Computed values

When the ordered Al0.5Ga0.5As(010) surface (space group Cm) (6.0 Å thin film) is calculated with LDA, the theoretical E_gap is 0.84 eV. When InOCl (space group Pmmn) is calculated with HSE06, the theoretical E_gap is 3.86 eV. We ran r2SCAN+D3(BJ) on W3S4Se2 (space group Cm) and found that its theoretical E_gap is 1.12 eV. We ran PBE on the L10 NiMn(110) surface (space group P4/mmm) (12.3 Å thin film) and found that its theoretical E_gap is 0.00 eV. In experiments on bulk NiMn (L1_0, P4/mmm), the band gap is 0 eV (a metal, no gap). We ran HSE03 on a (110) slab of altaite (PbTe) (9.1 Å thin film) and found that its theoretical E_gap is 1.18 eV. Experiment gives bulk PbTe (rock salt, Fm-3m) a band gap of 0.31 eV (300 K). When the TiVCN(110) surface (space group P4/mmm) (4.1 Å thin film) is calculated with r2SCAN+rVV10, the theoretical E_gap is 0.00 eV. When a nanosheet of ordered SnS1.5Se0.5 (space group Pm) (4L) is calculated with LDA, the theoretical E_gap is 0.63 eV. We ran r2SCAN on the (10-10) surface of α-NiS (space group P63/mmc) (11.9 Å film) and found that its theoretical E_gap is 0.00 eV. Experimentally, bulk NiS (hexagonal NiAs-type, low-temperature phase, P63/mmc) has a band gap of 0.15 eV (single crystal, optical reflectivity). When the Sn2GeSeTe2(010) surface (space group P21/m) (4.3 Å thin film) is calculated with HSE06@PBE, the theoretical E_gap is 1.26 eV. When the Ta2NbN3(10-10) surface (space group P-62m) (13.5 Å thin film) is calculated with optB88-vdW, the theoretical E_gap is 0.00 eV. When the NaFeAs(100) surface (space group P4/nmm) (9.8 Å thin film) is calculated with PBEsol (remark: doubtful), the theoretical E_gap is 0.00 eV. When CdSeO3 (space group Pnma) is calculated with PBE+D3, the theoretical E_gap is 3.29 eV. When a nanosheet of rhombohedral BN (5L) is calculated with HSE06@PBE, the theoretical E_gap is 5.24 eV. Measurements on BN (R3m) find an optical gap of 6.15 eV (film, 1 layer, 4 K, deep-UV reflectance contrast). We ran PBE on the (11-20) surface of GaAlN2 (space group P3m1) (7.9 Å film) and found that its theoretical E_gap is 2.20 eV. We ran HSE06@PBE on the C(10-11) surface (space group R-3) (d_slab = 4.0 Å, hydrogen termination) and found that its theoretical E_gap is 4.49 eV. Experimentally, bulk C (diamond, Fd-3m) has a band gap of 5.47 eV (300 K). When the Mg2CdZnO4(110) surface (space group P4mm) (8.8 Å thin film) is calculated with PBEsol, the theoretical E_gap is 1.23 eV. When In4Sb3N (space group P-43m) is calculated with MS2, the theoretical E_gap is 0.00 eV. We ran rVV10 on ordered Sc0.8In0.2N (space group Immm) and found that its theoretical E_gap is 0.63 eV. When Cd2Al4Se3S5 (space group Cm) is calculated with HSE06@PBE, the theoretical E_gap is 2.74 eV. When the ordered W0.6Mo0.4(110) surface (space group C2/m) (4.2 Å thin film) is calculated with PBE, the theoretical E_gap is 0.00 eV. We ran PBEsol on a (100)-oriented film of AlCu (thickness ~9 Å, Pt replacing the outermost Al atoms) and found that its theoretical E_gap is 0.00 eV. When the (010) surface of BaNi2As2 (space group C2/m) (8.4 Å film) is calculated with PBE, the theoretical E_gap is 0.00 eV. In the lab, bulk BaNi2As2 (C2/m) shows a band gap of 0 eV (a metal, no gap). When the pyrite-type ZnSe2(110) surface (space group Pa-3) (6.6 Å thin film) is calculated with HSE06@PBE, the theoretical E_gap is 1.63 eV. We ran HSE06@PBE on wurtzite GaAs (space group P63mc) and found that its theoretical E_gap is 1.30 eV. In the lab, GaAs (phase not stated) shows a band gap of 1.42 eV (crystalline material). When the KSn2AsBr2(11-20) surface (space group P-6m2) (8.3 Å thin film) is calculated with HSE06, the theoretical E_gap is 0.94 eV. We ran optB86b-vdW on Ge2N2O (space group Cmc21) and found that its theoretical E_gap is 2.88 eV. We ran LDA on the Cu2Ni3Sn2(001) surface (space group C2/m) (4.8 Å thin film) and found that its theoretical E_gap is 0.00 eV. We ran LDA on a sheet of rucklidgeite (PbBi2Te4) (space group R-3m) (1 layer) and found that its theoretical E_gap is 0.96 eV. In the lab, PbBi2Te4 (R-3m) shows a band gap of 0.23 eV (an indirect gap, at 17 K, by angle-resolved photoemission, on a single crystal). We ran PBE on SrSnSe2 (space group R-3m) and found that its theoretical E_gap is 1.08 eV. We ran HSE03 on a sheet of HfSn3S4Se2Te2 and found that its theoretical E_gap is 0.00 eV. When the (100) surface of MnP-type WP (space group Pnma) (5.7 Å film) is calculated with LDA, the theoretical E_gap is 0.00 eV. In the lab, bulk WP (B31, Pnma) shows a band gap of 0 eV (a metal, no gap). We ran r2SCANh on ordered Ge0.75Si0.25 (space group Pmn21) and found that its theoretical E_gap is 0.83 eV.